First-principles data

Crystal & Space group & System & observed & Functional & Calculated band gap Eg [eV] \\
\hline
(001) ordered PbS₀.₅Se₀.₅ surface & I4₁/amd & 9.0 Å thick & bulk PbS0.5Se0.5 (alloy, Fm-3m): band gap = 0.33 eV (300 K) & r2SCAN+rVV10 & 0.93 \\
VSe₂H & R3m & - & - & DFT (r2SCAN) & 0.95 \\
barium calcium cadmium arsenide (BaCaCdAs₂) & Cmc2₁ & (100) face, 4.4 Å thick & - & HISS & 1.34 \\
Mn2Ag2AlS6 & C2/m & (110) surface, 9.7 Å film & - & PBEsol+DMFT & 0.00 \\
silver tin antimonide (AgSnSb) & F-43m & - & - & WC & 0.00 \\
intermetallic MnAuZn₂ & I-4m2 & - & - & hybrid DFT (HSE06) & 0.00 \\
(001) intermetallic Ca₃Cu₄Ga₄ surface & I-43m & 11.1 Å thick & - & hybrid DFT (HSE06) & 0.00 \\
CoAl3 & P42/mnm & (100) surface, 12.4 Å film & - & OFR2 & 0.00 \\
(100) CsK₂AsO₄ surface & I-42m & 9.6 Å thick & - & HSE03 & 4.10 \\
La4Ag2O & I4/mmm & (100) surface, 12.4 Å film & - & WC & 0.00 \\
intermetallic MoCo₂ & - & (001)-oriented film, ~8 Å slab cut parallel to {0001} of the hexagonal parent structure, with Al occupying the outermost Co sites & - & HISS & 0.00 \\
BiSbSe₄ & P-1 & - & - & r2SCAN+D3(BJ) & 0.84 \\